r²SCAN+rVV10 run on Rb2HfSe3 (C2/m, #12) finished: computed least direct gap = 1.92 eV
r²SCAN+rVV10 run on SrPb2As2 (P-3m1, #164) finished: volume = 30.8 Å³ per atom
r²SCAN run on CsAlMo2O8 (P-3, #147) finished: net magnetic moment = 0.00 μB per atom
r²SCAN+D4 run on SbSeCl (C2/m, #12) finished: density = 4.66 g/cm³
r²SCAN run on Mg5Pd4As3 (P-43m) finished: density = 5.69 g/cm³, energy above competing phases = 179 meV/atom, cohesive energy = 3.32 eV/atom, states at Fermi level = 0.48 per eV per atom
r²SCAN+rVV10 run on alpha-LiAlGeO4 finished: volume = 11.9 Å³ per atom [experiment: LiAlGeO4 (R-3): volume 11.98 Å³/atom (diffraction)]
r²SCAN+rVV10 run on Bi2SnTe4 (R-3m, #166) finished: density = 7.29 g/cm³, energy above competing phases = 0 meV/atom, cohesive energy = 2.93 eV/atom [experiment: density 7.49 g/cm³ (trigonal, calculated from lattice parameters)]
GGA-PBEsol run on Li3MgPd2Si2 (R3m, #160) finished: formation energy = -0.55 eV per atom